At the r²SCAN level, monoclinic Ga<sub>2</sub>Se<sub>3</sub> shows a unit cell dimension a of 6.719 Å, a lattice parameter b of 11.81 Å and a c of 6.690 Å. In experiments on Ga2Se3 (Cc), a = 6.66 Å (diffraction structure determination, on the paper's own axes). At the MACE-MPA-0 (machine-learned potential) level, In<sub>2</sub>ScAlO<sub>6</sub> (Cm) shows a ΔE<sub>f</sub> of -2.45 eV atom⁻¹. At the r²SCAN+rVV10 level, the (001) surface of Fe (Fm-3m) (13.6 Å film) (remark: doubtful) shows a calculated energy band gap of 0.00 eV. When bulk Fe (Im-3m) is measured, the band gap is 0 eV (a metal, no gap). According to r²SCAN, MgAlB<sub>4</sub> (Immm) has a unit cell dimension a of 3.040 Å, a lattice parameter b of 5.248 Å and a c of 6.660 Å. According to GGA-PBEsol, the (001) surface of TiO2 (Pnma) (13.5 Å film) has an average nearest-neighbor distance ⟨d<sub>NN</sub>⟩ of 1.834 Å, a film thickness (nucleus to nucleus) of 12.32 Å and a shortest nearest-neighbor distance of 1.774 Å. At the r²SCAN+rVV10 level, a neutral Se interstitial in Ti5Se4 (I4/m) (27-atom cell) shows a density of states within about 0.4 eV of the Fermi energy of 0.679 states/eV per atom. According to GGA-PBEsol, the FeNiB<sub>2</sub>(010) surface (Amm2) (8.6 Å thin film) has an average nearest-neighbor distance ⟨d<sub>NN</sub>⟩ of 1.926 Å, a film thickness (nucleus to nucleus) of 7.084 Å and a shortest nearest-neighbor distance of 1.747 Å. At the PET-OMat-S (machine-learned potential) level, Sc<sub>2</sub>InAl<sub>3</sub>N<sub>6</sub> (P31m) shows a bulk modulus B<sub>0</sub> of 152 GPa.